DFT results

[revTPSS] CrIr (space group P-6m2) (remark: the magnetic order is undecided): maximum local moment m_max = 0.77 μB, net magnetization = 0.00 T, magnitude of the spin polarisation P at the Fermi energy = 0.00 %, energy gain of the FM state over the most stable alternative spin configuration = -3 meV per magnetic atom
[r2SCAN+U] Ni2SiO4 (space group Pnma): maximum local moment m_max = 1.72 μB, net magnetization = 0.00 T, energy gain of the FM state over the most stable alternative spin configuration = -4 meV per magnetic atom; vs expt.: ordered moment 2.03 μB (for Ni, 2 K, neutron powder diffraction)
[DFT (PBEsol)] LaZr4Ru3Sn (space group P4/nmm) (remark: the magnetic order is undecided): maximum local moment m_max = 0.12 μB, net magnetization = 0.03 T, magnitude of the spin polarisation P at the Fermi energy = 20 %
[r2SCAN meta-GGA] LiTi3O2 (space group P6_3/mmc) (remark: the magnetic order is undecided): maximum local moment m_max = 0.08 μB, net magnetization = 0.06 T, magnitude of the spin polarisation P at the Fermi energy = 29 %, energy gain of the FM state over the most stable alternative spin configuration = 1 meV per magnetic atom
[r2SCAN+U] Mn2SiO4 olivine: maximum local moment m_max = 4.26 μB, net magnetization = 0.00 T, energy gain of the FM state over the most stable alternative spin configuration = -23 meV per magnetic atom; vs expt.: ordered moment 4.33 μB (tephroite, single crystal, for Mn, 20 K, M2 site, antiferromagnetic component, in applied magnetic field, polarized neutron diffraction)
[r2SCAN meta-GGA] HfZr3Fe4Ge2Si2 (space group Pmm2): maximum local moment m_max = 2.67 μB, net magnetization = 0.60 T, magnitude of the spin polarisation P at the Fermi energy = 2 %, energy gain of the FM state over the most stable alternative spin configuration = 18 meV per magnetic atom
[r2SCAN meta-GGA] LuMn26Co27 (space group R3m): maximum local moment m_max = 3.16 μB, net magnetization = 2.08 T, magnitude of the spin polarisation P at the Fermi energy = 76 %, energy gain of the FM state over the most stable alternative spin configuration = 23 meV per magnetic atom
[r2SCAN meta-GGA] TiV2Tc2 (space group R-3m): maximum local moment m_max = 1.30 μB, net magnetization = 0.00 T, magnitude of the spin polarisation P at the Fermi energy = 0.00 %, energy gain of the FM state over the most stable alternative spin configuration = -47 meV per magnetic atom
[r2SCAN+U] Ni8CrGe7Te8O48 (space group P1): maximum local moment m_max = 2.45 μB, net magnetization = 0.00 T, energy gain of the FM state over the most stable alternative spin configuration = -5 meV per magnetic atom
[r2SCAN+rVV10] Y9In3N2 (space group P-3m1) (remark: the magnetic order is undecided): maximum local moment m_max = 0.08 μB, net magnetization = 0.06 T, magnitude of the spin polarisation P at the Fermi energy = 29 %
[r2SCAN meta-GGA] Mn5Ge4O18 (space group C2/m) (remark: the magnetic order is undecided): maximum local moment m_max = 2.47 μB, net magnetization = 0.14 T, energy gain of the FM state over the most stable alternative spin configuration = -31 meV per magnetic atom
[r2SCAN+rVV10] Rb2NaRuBr6 (space group P21/c): maximum local moment m_max = 0.78 μB, net magnetization = 0.02 T, energy gain of the FM state over the most stable alternative spin configuration = -3 meV per magnetic atom
[r2SCAN meta-GGA] Ti2Co5Al (space group I4_1/amd): maximum local moment m_max = 2.15 μB, net magnetization = 0.78 T, magnitude of the spin polarisation P at the Fermi energy = 17 %, energy gain of the FM state over the most stable alternative spin configuration = 52 meV per magnetic atom
[r2SCAN meta-GGA] Rb3Nb8O12 (space group P4mm) (remark: the magnetic order is undecided): maximum local moment m_max = 0.12 μB, net magnetization = 0.01 T, magnitude of the spin polarisation P at the Fermi energy = 1 %
[HSE06 hybrid DFT] NiHfW3O12 (space group Pna2_1): maximum local moment m_max = 1.75 μB, net magnetization = 0.00 T, energy gain of the FM state over the most stable alternative spin configuration = -3 meV per magnetic atom
[r2SCAN meta-GGA] MnCo10Al9 (space group I4/m) (remark: the magnetic order is undecided): maximum local moment m_max = 3.35 μB, net magnetization = 0.00 T, magnitude of the spin polarisation P at the Fermi energy = 0.00 %, energy gain of the FM state over the most stable alternative spin configuration = -2 meV per magnetic atom
[r2SCAN meta-GGA] Ce3Si6N11 (space group P4bm): maximum local moment m_max = 0.95 μB, net magnetization = 0.14 T, energy gain of the FM state over the most stable alternative spin configuration = 1 meV per magnetic atom
[HSE06 hybrid DFT] Ba12Sr5RhU6O36 (space group P-1): maximum local moment m_max = 0.71 μB, net magnetization = 0.01 T
[r2SCAN meta-GGA] La9O9(O3)(O2)4 (space group Cm): maximum local moment m_max = 0.31 μB, net magnetization = 0.00 T, energy gain of the FM state over the most stable alternative spin configuration = -2 meV per magnetic atom
[r2SCAN meta-GGA] Mn2FeVN4 (space group P4/mmm): maximum local moment m_max = 3.27 μB, net magnetization = 0.31 T, magnitude of the spin polarisation P at the Fermi energy = 43 %, energy gain of the FM state over the most stable alternative spin configuration = -100 meV per magnetic atom
[r2SCAN+U] La7BiNi8O16(O2)8 (space group P1): maximum local moment m_max = 0.93 μB, net magnetization = 0.00 T, energy gain of the FM state over the most stable alternative spin configuration = -5 meV per magnetic atom
[r2SCAN+rVV10] LaY2O4 (space group R-3m) (remark: the magnetic order is undecided): maximum local moment m_max = 0.11 μB, net magnetization = 0.05 T, magnitude of the spin polarisation P at the Fermi energy = 1 %
[r2SCAN meta-GGA] AuSi7(P2O7)8 (space group P-1) (remark: the magnetic order is undecided): maximum local moment m_max = 0.38 μB, net magnetization = 0.01 T
[r2SCANh] Co4Mn3CrS8 (space group P-4): maximum local moment m_max = 4.24 μB, net magnetization = 0.25 T, energy gain of the FM state over the most stable alternative spin configuration = -168 meV per magnetic atom